{"formula": "chalcopyrite CuInSe2", "sg": "I-42d", "xc": "GGA-PBE", "cell volume per atom [Å³ per atom]": 25, "lab value": "volume = 24.24 Å³/atom (diffraction)"}
{"formula": "Pb3HfNb2O9", "sg": "Cmmm", "xc": "GGA-PBE", "cell volume per atom [Å³ per atom]": 14}
{"formula": "VNbCB", "sg": "R3m", "case": "under uniaxial strain of +1% in the [0001] direction", "xc": "r2SCAN+rVV10", "cell volume per atom [Å³ per atom]": 11}
{"formula": "Nb6AlSb", "sg": "Pm-3", "xc": "rSCAN", "cell volume per atom [Å³ per atom]": 18}
{"formula": "CuAu-I-type PtMn", "case": "P = 10 GPa, initial space group Cmmm", "xc": "GGA-PBEsol", "cell volume per atom [Å³ per atom]": 14, "lab value": "PtMn (P4/mmm) at ambient pressure: volume = 14.66 Å³/atom (diffraction)"}
{"formula": "AuInTe2", "sg": "R-3m", "xc": "SevenNet-l3i5 (machine-learned potential)", "cell volume per atom [Å³ per atom]": 27}
{"formula": "BaPbZr2O6", "sg": "Pmm2", "xc": "MACE-MPA-0 (machine-learned potential)", "cell volume per atom [Å³ per atom]": 15}
{"formula": "In2PAs", "sg": "P3m1", "xc": "LAK", "cell volume per atom [Å³ per atom]": 28}
{"formula": "Nb5O12", "sg": "C2", "case": "(100) biaxial strain, ε = +0.8%", "xc": "MACE-MPA-0 (machine-learned potential)", "remark": "doubtful: it relaxed to a cell whose proportions differ from the given one's by over 8%", "cell volume per atom [Å³ per atom]": 17}
{"formula": "InNO4", "sg": "P3121", "xc": "GGA-PBEsol", "cell volume per atom [Å³ per atom]": 10}
{"formula": "NbSi4C5", "sg": "I-4m2", "xc": "r²SCAN", "cell volume per atom [Å³ per atom]": 11}
{"formula": "ZrTaSi2", "sg": "R-3m", "xc": "PET-MAD-S 1.6 (machine-learned potential)", "cell volume per atom [Å³ per atom]": 18}
{"formula": "TaNb2C3", "sg": "P-3m1", "case": "+1.6% biaxial strain in the (0001) plane", "xc": "MACE-MPA-0 (machine-learned potential)", "cell volume per atom [Å³ per atom]": 12}
{"formula": "Ga2InN3", "sg": "Immm", "xc": "GGA-PBE", "cell volume per atom [Å³ per atom]": 11}
{"formula": "SnGeSi14", "sg": "P-42m", "xc": "GGA-PBE", "cell volume per atom [Å³ per atom]": 21}
{"formula": "CdB2TiO6", "sg": "R-3", "xc": "GGA-PBEsol", "cell volume per atom [Å³ per atom]": 10}
{"formula": "Mg3ZnS4", "sg": "P4/mmm", "case": "under 6 GPa", "xc": "GGA-PBEsol", "cell volume per atom [Å³ per atom]": 16}
{"formula": "A15 Ta3Au", "xc": "vdW-DF-cx", "cell volume per atom [Å³ per atom]": 18, "lab value": "volume = 17.78 Å³/atom (diffraction)"}
{"formula": "SrSeO4", "sg": "F-43m", "xc": "GGA-PBEsol", "cell volume per atom [Å³ per atom]": 17, "lab value": "SrSeO4 (P21/c): volume = 14.52 Å³/atom (diffraction)"}
{"formula": "Nb2SSe3", "sg": "P3m1", "xc": "PBE+D3(BJ)", "cell volume per atom [Å³ per atom]": 21}
{"formula": "La2Ni2Ga3Al", "sg": "Amm2", "case": "(010) biaxial strain, ε = -1.5%", "xc": "r2SCAN+rVV10", "cell volume per atom [Å³ per atom]": 19}
{"formula": "Cs2SbNbO6", "sg": "P4/mmm", "xc": "GGA-PBE", "cell volume per atom [Å³ per atom]": 14}
{"formula": "Sr2TaSnO6", "sg": "P4/mmm", "xc": "GGA-PBE", "cell volume per atom [Å³ per atom]": 14}
{"formula": "2H-SiC", "case": "(0001) biaxial strain, ε = -0.75%", "xc": "PET-OMat-S (machine-learned potential)", "cell volume per atom [Å³ per atom]": 10, "lab value": "unstrained SiC (P63mc): volume = 10.34 Å³/atom (diffraction)"}
{"formula": "rock-salt GeSe", "sg": "Fm-3m", "case": "under 2 GPa", "xc": "DFT-LDA", "cell volume per atom [Å³ per atom]": 20, "lab value": "GeSe (Pnma) at ambient pressure: volume = 22.91 Å³/atom (diffraction)"}
{"formula": "YFeS3", "sg": "Pm-3m", "xc": "GGA-PBEsol", "cell volume per atom [Å³ per atom]": 18}
{"formula": "HfWMo2N4", "sg": "P2/m", "case": "(100) biaxial strain, ε = +1.5%", "xc": "SevenNet-l3i5 (machine-learned potential)", "cell volume per atom [Å³ per atom]": 11}
{"formula": "CdTaSbO6", "sg": "F-43m", "xc": "LDA+U", "cell volume per atom [Å³ per atom]": 13}
{"formula": "Fe3Co2", "sg": "Fmmm", "case": "(100) biaxial strain, ε = -1%", "xc": "GGA-PBEsol", "cell volume per atom [Å³ per atom]": 11}
{"formula": "KOs2O6", "sg": "Fd-3m", "xc": "GGA-PBEsol", "cell volume per atom [Å³ per atom]": 14, "lab value": "volume = 14.25 Å³/atom (diffraction)"}
{"formula": "W3Mo5", "sg": "P2/m", "xc": "PET-MAD-S 1.6 (machine-learned potential)", "cell volume per atom [Å³ per atom]": 16}
{"formula": "ZrRuSi", "sg": "P-62m", "case": "under 3 GPa", "xc": "GGA-PBEsol", "cell volume per atom [Å³ per atom]": 15, "lab value": "ZrRuSi (P-62m) at ambient pressure: volume = 15.78 Å³/atom (diffraction)"}